Computed values

VBiC2 [P63mc, #186], under biaxial strain of +1.2% in the (0001) plane; PBE+D3(BJ) (remark: without LO-TO splitting); highest Γ-point phonon frequency 709 cm⁻¹
Ga7N2P3As2 [Imm2, #44]; GFN1-xTB (tight binding) (remark: without LO-TO splitting); highest Γ-point phonon frequency 386 cm⁻¹
Zr4CP4 [I4/mmm], +1.5% biaxial strain in the (001) plane; DFT (PBEsol) (remark: without LO-TO splitting); highest Γ-point phonon frequency 402 cm⁻¹
CoSe [P63/mmc], at 3 GPa; WC (remark: without LO-TO splitting); highest Γ-point phonon frequency 222 cm⁻¹
PrNa2Te2F [Cmmm, #65]; SevenNet-0 (machine-learned potential) (remark: without LO-TO splitting); highest Γ-point phonon frequency 165 cm⁻¹
TaTiSiGe [Pmmm, #47]; PET-OMat-S (machine-learned potential) (remark: without LO-TO splitting); highest Γ-point phonon frequency 354 cm⁻¹
SrHfCu2Sb4 [P4mm]; PET-MAD-S 1.6 (machine-learned potential) (remark: without LO-TO splitting); highest Γ-point phonon frequency 183 cm⁻¹
Pb5Si3C2 [Cm]; PET-OMat-S (machine-learned potential) (remark: without LO-TO splitting); highest Γ-point phonon frequency 1538 cm⁻¹
Pt2Si3 [P63/mmc, #194]; PET-MAD-S 1.6 (machine-learned potential) (remark: without LO-TO splitting); highest Γ-point phonon frequency 336 cm⁻¹
SbGaS2Te [Imm2]; PET-OMAD-S (machine-learned potential) (remark: without LO-TO splitting); highest Γ-point phonon frequency 326 cm⁻¹
thallium gallium disulfide (TlGaS2), 2D slab, in the unit cell of TlGaSe2; DFT (PBEsol) (remark: without LO-TO splitting); highest Γ-point phonon frequency 281 cm⁻¹
H2CdO2 [P-3m1], -1% uniaxial strain along [0001]; PBE+D3(BJ) (remark: without LO-TO splitting); highest Γ-point phonon frequency 3683 cm⁻¹; vs experiment: unstrained H2CdO2 (P-3m1): highest zone-centre phonon = 3607 cm⁻¹ (powder, infrared absorption)
tungsten trioxide (WO3) [Cmcm, #63], shear strain of +1.5% between the [001] and [100] directions; r2SCAN meta-GGA (remark: without LO-TO splitting); highest Γ-point phonon frequency 1009 cm⁻¹
Fe4MnTa [P-6m2, #187]; SevenNet-l3i5 (machine-learned potential) (remark: without LO-TO splitting); highest Γ-point phonon frequency 386 cm⁻¹
boron nitride (BN), 2D slab, +2.4% uniaxial strain along the shortest lattice vector; DFT-LDA (remark: without LO-TO splitting); highest Γ-point phonon frequency 1360 cm⁻¹
MgZnO2 [R-3m], -0.75% uniaxial strain along [0001]; DFT (PBEsol) (remark: without LO-TO splitting); highest Γ-point phonon frequency 537 cm⁻¹
TaHfCSi [R3m, #160]; SevenNet-l3i5 (machine-learned potential) (remark: without LO-TO splitting); highest Γ-point phonon frequency 549 cm⁻¹
strontium gallium tantalate (Sr2GaTaO6) [Fm-3m, #225]; DFT (PBEsol) (remark: without LO-TO splitting); highest Γ-point phonon frequency 860 cm⁻¹
2H-silicon; DFT-LDA (remark: without LO-TO splitting); highest Γ-point phonon frequency 506 cm⁻¹; vs experiment: highest zone-centre phonon = 516 cm⁻¹ (4-layer polytype, powder, Raman at room temperature)
ScInN2 [R-3m]; DFT (PBEsol) (remark: without LO-TO splitting); highest Γ-point phonon frequency 580 cm⁻¹
TaScSr2O6 [C2/m, #12]; DFT (PBE) (remark: without LO-TO splitting); highest Γ-point phonon frequency 801 cm⁻¹
CdI2-type platinum diselenide, under biaxial strain of -1% in the (0001) plane; PBE+D3(BJ) (remark: without LO-TO splitting); highest Γ-point phonon frequency 219 cm⁻¹
HfSiGe2 [P-4m2, #115]; DFT (PBEsol) (remark: without LO-TO splitting); highest Γ-point phonon frequency 328 cm⁻¹
MoW2Si6 [C222, #21], biaxially strained by +1% in the (001) plane, cell otherwise fixed; DFT (PBEsol) (remark: without LO-TO splitting); highest Γ-point phonon frequency 414 cm⁻¹
InGa3Te4 [P3m1]; PET-OMat-S+D3(BJ) (machine-learned potential) (remark: without LO-TO splitting); highest Γ-point phonon frequency 273 cm⁻¹
AlInP2 [P-4m2, #115], under biaxial strain of -1% in the (001) plane; DFT (PBEsol) (remark: without LO-TO splitting); highest Γ-point phonon frequency 418 cm⁻¹
B2 ZnAu [Pm-3m, #221]; DFT (PBEsol) (remark: without LO-TO splitting); highest Γ-point phonon frequency 148 cm⁻¹
HgPbSTe [P3m1, #156]; r2SCAN meta-GGA (remark: without LO-TO splitting); highest Γ-point phonon frequency 186 cm⁻¹
Ag5PS4I2 [Amm2, #38], under biaxial strain of -1% in the (001) plane; PET-OMat-S (machine-learned potential) (remark: without LO-TO splitting); highest Γ-point phonon frequency 489 cm⁻¹
orthorhombic iron diselenide, under biaxial strain of +2% in the (010) plane; SevenNet-l3i5 (machine-learned potential) (remark: without LO-TO splitting); highest Γ-point phonon frequency 302 cm⁻¹
C11b Pd2Hf, under biaxial strain of +2.4% in the (001) plane; DFT (PBE) (remark: without LO-TO splitting); highest Γ-point phonon frequency 186 cm⁻¹
SbAsP2 [P1, #1], shear strain of +4.5% between the [010] and [100] directions; MACE-MPA-0+D3(BJ) (machine-learned potential) (remark: without LO-TO splitting); highest Γ-point phonon frequency 275 cm⁻¹